{"compound": "InAl3P2As2", "space_group": "Pm", "system": "+1.6% biaxial strain in the (001) plane", "method": "SevenNet-0 (machine-learned potential)", "energy relative to the unstrained cell [meV/atom]": 4.895, "mean in-plane stress, positive in tension [GPa]": 2.062}
{"compound": "tetragonal InBi", "space_group": "P4/mmm", "method": "LDA", "density of states within about 0.2 eV of the Fermi level [states/eV per atom]": 0.519, "mean Fermi velocity [10⁵ m/s]": 9.994}
{"compound": "GeSi3", "space_group": "R3m", "method": "PET-OMAD-S (machine-learned potential)", "volume [Å³ per atom]": 20.6}
{"compound": "L21 Ni₂MnGa", "method": "GGA-PBEsol", "remark": "without LO-TO splitting", "highest zone-center phonon frequency [cm⁻¹]": 261}
{"compound": "Ca3Zr2SnO9", "space_group": "P4/mmm", "system": "at 3 GPa", "method": "LDA", "theoretical band gap [eV]": 3.13}
{"compound": "tetragonal BaSnHfZrO₆", "space_group": "I4̄", "method": "LDA", "theoretical smallest direct gap [eV]": 2.689}
{"compound": "zinc-blende BAs", "method": "GGA-PBE", "volume [Å³ per atom]": 14.0, "experiment": "volume = 13.63 Å³/atom (diffraction)"}
{"compound": "orthorhombic PdSeS", "space_group": "Pca2₁", "system": "under biaxial strain of -1.5% in the (010) plane", "method": "rev-vdW-DF2", "volume [Å³ per atom]": 20.4}
{"compound": "hexagonal WSSe", "space_group": "P6̄m2", "method": "HSE", "theoretical smallest direct gap [eV]": 1.468, "experiment": "WSSe (alloy, P63/mmc): optical gap = 1.77 eV (1 layer, micro-photoluminescence peak)"}
{"compound": "MgZnHf2O6", "space_group": "R3", "method": "r²SCAN", "remark": "doubtful", "mean electron effective mass [electron masses]": 0.45}
{"compound": "tetragonal MnFeNi₆", "space_group": "P4/mmm", "system": "under biaxial strain of +1.2% in the (110) plane", "method": "GGA-PBE", "lattice constant a [Å]": 3.566, "lattice constant c [Å]": 7.196, "density [g/cm³]": 8.400, "mean distance to the nearest neighbour [Å]": 2.498, "shortest distance from Ni to its first shell of neighbours [Å]": 2.498, "longest distance from Ni to its first shell of neighbours [Å]": 2.555}
{"compound": "rhombohedral V₂Te₃", "space_group": "R3̄", "system": "under biaxial strain of +2% in the (0001) plane", "method": "GGA-PBE", "net magnetic moment [μB per atom]": 0.81}